Computed values

According to r²SCAN, the (001) facet of LuFe2Si2 (space group I4/mmm) has an E_vac − EF of 2.89 eV.
According to r²SCAN, LaAu2AlGe (space group P4/nmm) has a net magnetic moment μ of 0.00 μ_B/atom.
According to r2SCAN+rVV10, SrZrSe3 (space group Pnma) has a net magnetic moment μ of 0.00 μ_B/atom.
At the r2SCAN+rVV10 level, ScGa2 (space group Cmmm) shows a net magnetic moment μ of 0.00 μ_B/atom.
At the r²SCAN level, C_i in HgCd5O6 (space group C2/m) shows an interstitial carbon binding energy of -2.57 eV, a change in cell volume induced by one extra carbon atom of 33.8 Å3 and a difference in total cell magnetic moment (with minus without one interstitial C atom) of 0.00 Bohr magnetons.
At the HSEsol level, ZrSnF6 (space group Fm-3m) shows a volume of 21.1 Å³ per atom. Experimentally, ZrSnF6 (P2/c) has a volume of 13.83 Å³/atom (295 K, diffraction).
At the r²SCAN level, AgAuAl2O4 (space group P-6m2) (remark: no self-trapped carrier was found) shows a stabilisation energy of the self-trapped hole relative to the delocalised hole of 0.00 eV.
According to r2SCAN+D4, the (001) facet of HfSiTe (space group P4/nmm) has a specific surface energy of 0.17 J m⁻².
At the r²SCAN level, Sr3Ag3In8 (space group Immm) shows an elastic shear modulus of 30 GPa and an E of 76 GPa.
At the r²SCAN level, Ta2ZnGa2Al3 (space group P-4m2) shows a volume of 15.4 Å³ per atom.
According to r²SCAN, Nb2Be (space group I4/mcm) has a volume of 14.8 Å³ per atom.
According to r²SCAN, the (0001) facet of Ba7Ru4O15Br2 (space group R-3m) has a specific surface energy of 0.14 J m⁻².
According to HSE, Ag2BiO3 (space group Pnn2) has a calculated bandgap of 1.58 eV. Experimentally, it has an optical gap of 1.25 eV (roughly, at an unstated temperature, by spectroscopic ellipsometry, on a polycrystal).
According to r²SCAN, mu-Nb7Fe6 has a bulk elastic modulus of 179 GPa.
According to r²SCAN, La4Zn2O (space group Fd-3m) has a net magnetic moment μ of 0.00 μ_B/atom.
At the r²SCAN level, YZn3P3 (space group P6_3/mmc) shows a clamped-ion permittivity ε∞ computed with the r2SCAN functional of 11.76.